| Compound | Space group | Case | lab value | Theory | Remark | Result |
|---|---|---|---|---|---|---|
| cubic CoFe₁₅ | Pm3̄m, no. 221 | [001] axis strained uniaxially by +1% | - | MEAM (force field) | - | volume 12 Å³/atom |
| rhombohedral BN₂Sc | R3m, no. 160 | - | - | PET-MAD-S 1.6 (machine-learned potential) | doubtful: the cell is unstable against strain in DFT | elastic constant C11 -3748 GPa; elastic constant C12 4057 GPa; elastic constant C13 129.4 GPa; elastic constant C33 522.4 GPa; elastic constant C44 -1145 GPa |
| WS3 | P4/mbm | - | - | DFT (PBEsol) | - | energy relative to the P6/mmm structure -79.42 meV/atom |
| 6H-SZn | - | P63mc starting geometry (form 2) | - | r2SCAN meta-GGA | doubtful: it includes the strain energy of another functional's geometry | energy relative to the P63mc (form 1) structure -0.40 meV/atom |
| monoclinic ordered Sn₀.₁₂₅Si₀.₃₇₅Ge₀.₅ | Pm, no. 6 | - | - | DFT (PBEsol) | doubtful: it includes the strain energy of another functional's geometry | energy relative to the Cm order with 42% unlike pairs -5.581 meV/atom |
| trigonal C₆Si₅Sn | P3m1, no. 156 | [0001] axis strained uniaxially by +2% | - | GFN1-xTB (tight binding) | - | energy relative to the unstrained cell 5.719 meV/atom; uniaxial stress, positive in tension 7.785 GPa |
| CoIr | R-3m | on the lattice of CoFe | - | DFT (PBE) | - | density of states within about 0.2 eV of the Fermi level 1.139 states/eV per atom; mean Fermi velocity 4.619 10⁵ m/s; spin polarisation near the Fermi level 8.67 %; largest spin moment on one atom 0.750 μB |
| BrCl₃N₄Zr₄ | - | two-dimensional structure | - | HSE06 hybrid DFT | - | theoretical band gap 2.9 eV |
| Si7C4Ge3 | Cm | -1.5% uniaxial strain along [001] | - | DFT (PBE) | - | volume 14 Å³/atom |
| orthorhombic MgSe₃Zn₂ | Imm2, no. 44 | uniaxially strained by +4.5% along [001], zero transverse strain | - | r2SCAN meta-GGA | - | electron effective mass 0.15 m_e |
| Cu2Sb-type MnAlGe | P4/nmm | -1% uniaxial strain along [001] | unstrained MnAlGe (Cu2Sb type, P4/nmm): saturation moment per atom 0.567 μB (spontaneous moment) | DFT (PBE) | - | magnetic moment 0.6 μB/atom |
| Co4Rh3Al7 | P3m1 | - | - | DFT (PBE) | - | theoretical band gap 0.0 eV |
| tetragonal AgAu₂N | P4/mmm, no. 123 | (001) biaxial strain, ε = +1% | - | DFT (PBE) | doubtful: it includes the strain energy of another functional's geometry | energy relative to the unstrained cell -7.123 meV/atom |
| Ga8As7P | P3m1 | -2.4% biaxial strain in the (0001) plane, other dimensions held | - | DFT (PBEsol) | - | mean distance to the nearest neighbour 2.389 Å; shortest distance from Ga to its first shell of neighbours 2.348 Å; longest distance from Ga to its first shell of neighbours 2.436 Å |
| MoSe2 | - | sheet, +1.2% uniaxial strain in its plane, at right angles to a shortest lattice vector | - | rSCAN | - | theoretical smallest direct gap 1.461 eV |
| trigonal CdSTe₅Zn₅ | P3m1, no. 156 | - | - | HSE06@PBE | - | theoretical smallest direct gap 1.038 eV |
| cubic Ba₂C₆CdPt | Fm3̄m, no. 225 | - | - | MACE-MPA-0 (machine-learned potential) | - | shear modulus (Hill average) 14.83 GPa; Young's modulus (Hill average) 41.27 GPa; elastic constant C11 84.37 GPa; elastic constant C12 52.69 GPa; elastic constant C44 14.20 GPa |
| cubic ordered Sn₀.₅Ge₀.₅Te | Fd3̄m, no. 227 | - | - | DFT-LDA | - | volume 28 Å³/atom |
| monoclinic CsH₂LiO₂ | Pm, no. 6 | - | - | DFT (PBEsol) | without LO-TO splitting | highest zone-center phonon 3754 cm-1 |
| Y2ScInN4 | R3m | -4.5% biaxial strain in the (0001) plane | - | DFT (PBE) | - | electron effective mass 0.34 m_e |
| rhombohedral Al₃GaMgO₈Zn | R3m, no. 160 | (0001) biaxial strain, ε = -0.8% | - | HSE06@PBE | - | theoretical smallest direct gap 5.865 eV |
| trigonal ordered Si₀.₅Ge₀.₂₅Sn₀.₂₅ | P3m1, no. 156 | (0001) biaxial strain, ε = -4.5% | - | DFT-LDA | - | volume 22 Å³/atom |
| rosiaite-type O₆Sb₂Sr | - | - | a = 5.272, c = 5.366 Å (294 K, diffraction) | DFT (PBEsol) | - | density 5.452 g/cm³; mean distance to the nearest neighbour 2.058 Å; lattice constant a 5.286 Å; lattice constant c 5.376 Å; mean distance from the Sb site to its 6 nearest neighbours 1.998 Å |
| orthorhombic Ge₂WZr | Pmmn, no. 59 | constrained to the ZrTiGe₂ lattice | - | DFT (PBEsol) | - | mean distance to the nearest neighbour 2.652 Å; mean distance from the W site to its 10 nearest neighbours 2.845 Å |
| tetragonal Ge₂MgO₃ | P4mm, no. 99 | - | - | DFT-LDA | - | volume 14 Å³/atom |
| orthorhombic AlGaTe₃ | Imma, no. 74 | - | - | DFT (PBEsol) | - | density 5.782 g/cm³; mean distance to the nearest neighbour 2.666 Å; lattice constant a 7.488 Å; lattice constant b 11.24 Å; lattice constant c 6.544 Å; mean distance from the Te site to its first shell of neighbours 2.738 Å |
| trigonal Cd₆S₅Se | P3m1, no. 156 | - | - | HSE06@PBE | - | theoretical smallest direct gap 1.713 eV |
| tetragonal Co₂Si₆Zr | I4/mmm, no. 139 | - | - | SevenNet-0 (machine-learned potential) | - | shear modulus (Hill average) 46.11 GPa; Young's modulus (Hill average) 126.4 GPa; elastic constant C11 214.2 GPa; elastic constant C12 120.5 GPa; elastic constant C13 143.2 GPa; elastic constant C33 236.4 GPa |
| trigonal GaInO₆Sc₂ | P3̄m1, no. 164 | - | - | MACE-MPA-0+D3(BJ) (machine-learned potential) | - | volume 12 Å³/atom |
| monoclinic I₂Mn | C2/m, no. 12 | [010] axis strained uniaxially by -0.8% | - | rev-vdW-DF2 | - | volume 33 Å³/atom |
| cubic AuBiCa | - | - | - | DFT (PBEsol) | - | formation energy -0.8 eV/atom |
| cubic ordered AlAs₀.₂₅P₀.₇₅ | P4̄3m, no. 215 | - | - | MACE-MPA-0+D3(BJ) (machine-learned potential) | - | shear modulus (Hill average) 42.25 GPa; Young's modulus (Hill average) 111.2 GPa; elastic constant C11 133.4 GPa; elastic constant C12 83.74 GPa; elastic constant C44 60.36 GPa; Poisson's ratio (Hill average) 0.315 |